Simulation summary

According to r²SCAN, the (10-10) face of B4 zinc oxide (film 5.7 angstroms in thickness) has a surface energy γ of 1.04 J m⁻².

According to r²SCAN, neutral interstitial carbon (C_i) in lutetium nickel borocarbide [I4/mmm] (30-atom supercell) has a DOS within ~0.4 eV of E_F of 0.342 states/eV per atom.

According to GGA-PBEsol, double perovskite Ba2LiOsO6 has a DOS within ~0.2 eV of E_F of 0.465 states/eV per atom.

At the GGA-PBE level, a lutetium-for-hafnium substitution (Lu_Hf) in HfTaNbC3 [P3m1] (substituted fraction x = 1/4) shows a length of lattice vector a of 3.213 angstrom, a unit cell dimension c of 7.887 angstrom, a mean distance between the dopant and its 6 nearest neighbours of 2.350 angstrom and a relative change in volume per atom of 0.960 %.

According to GGA-PBE, bct indium has a DOS within ~0.2 eV of E_F of 0.469 states/eV per atom and a mean Fermi velocity ⟨v_F⟩ of 14.42 10⁵ m/s.

According to DFT-LDA, the (010) surface of GeSi2N4 [P21/m] (6.0 Å film) has a conduction band minimum below the vacuum level of 4.69 eV.

According to revPBE, the (110) face of zinc-blende gallium phosphide [F-43m] (film 3.8 angstroms in thickness) (remark: doubtful: it includes the strain energy of another functional's geometry) has a surface energy γ of 0.52 J m⁻². Experimentally, it has a surface energy of 1.5 J/m² (single crystal, (110) face, indentation bend fracture).

At the GGA-PBEsol level, a nanosheet of Hf3TeSe2S3 shows an alloy formation energy referenced to the corresponding HfSeS and HfTeS sheets of 0.862 meV atom⁻¹.

At the PET-MAD-S 1.6 (machine-learned potential) level, CsCl-type LaZn [Pm-3m] shows a G_Hill of 14.91 GPa, a polycrystalline Young's modulus (Hill) of 40.10 GPa, a C11 of 54.36 GPa, a C12 of 37.39 GPa, a C44 of 21.74 GPa and a ν (Hill average) of 0.345.

According to PBE+D3(BJ), ZrSeTe [P-6m2] has a length of lattice vector a of 3.748 angstrom and a unit cell dimension c of 13.16 angstrom.

According to GGA-PBEsol, neutral hydrogen at an interstitial site (H_i) in SnGeO4 [P-421m] (24-atom supercell) has a maximum host-atom displacement of 0.288 angstrom.

According to RPBE, neutral oxygen at an interstitial site (O_i) in Ge2Si [P3m1] (36-atom supercell, Si-rich conditions) (remark: doubtful: it includes the strain energy of another functional's geometry) has a formation enthalpy of -1.83 eV.

According to HSE06@PBE, the (100) face of Ga4AlN5 [I-4] (film 14.1 angstroms in thickness) has an E_vac − E_VBM of 6.33 eV.

At the GGA-PBE level, a germanium-for-gallium substitution (Ge_Ga) in Ga4As3P [P-43m] (substituted fraction x = 1/16) (remark: doubtful) shows a substitution energy E_sub of 1.35 eV.

According to PET-OMAD-S (machine-learned potential), Cd3HgZnTe5 [P1] has a G_Hill of 14.73 GPa, a polycrystalline Young's modulus (Hill) of 39.52 GPa, a highest Γ-point phonon frequency of the simulation cell of 177.3 cm⁻¹ and an E_mix (ref. Cd4ZnTe5 and Hg4ZnTe5, both Cm) of 1.351 meV atom⁻¹.

At the GLLB-SC level, a nanosheet of hexagonal molybdenum ditelluride (2 ML) shows a computed E_g of 1.49 eV. Experiment gives MoTe2 (P63/mmc) an optical gap of 1.19 eV (film, 1 layer, 2 K, photoluminescence).

At the AM05 level, the (010) surface of CoNiGeSi [Pmn21] (5.3 Å film) shows a DOS within ~0.2 eV of E_F of 1.059 states/eV per atom.

According to GGA-PBEsol, tetragonal strontium titanate (remark: doubtful) has a harmonic mean of the directional hole effective masses of 1.512 mₑ.

According to GGA-PBEsol, Cs2Pd3S4 [Fmmm] has a mean clamped-ion dielectric constant of 6.469 and a zero-frequency electronic refractive index (directional average) of 2.543.

According to GGA-PBE, the (010) face of CdZnO2 [Cm] (film 8.6 angstroms in thickness) has a conduction band minimum below the vacuum level of 4.96 eV.

According to revPBE, a tantalum-for-tungsten substitution (Ta_W) in W2ReO9 [P-3m1] (25% Ta substitution) has a DOS within ~0.4 eV of E_F of 0.114 states/eV per atom.

At the GGA-PBEsol level, Lu2AlGaO6 [Cm] shows a volume per atom of 11.7 Å3/atom.

According to GGA-PBE, NiTiTa2O8 [Imm2] has a length of lattice vector a of 6.681 angstrom, a unit-cell edge length b of 6.706 angstrom and a unit cell dimension c of 6.074 angstrom.

According to HSE03, the (0001) face of MoSnSi [P3212] (film 4.7 angstroms in thickness) has a computed E_g of 0.00 eV.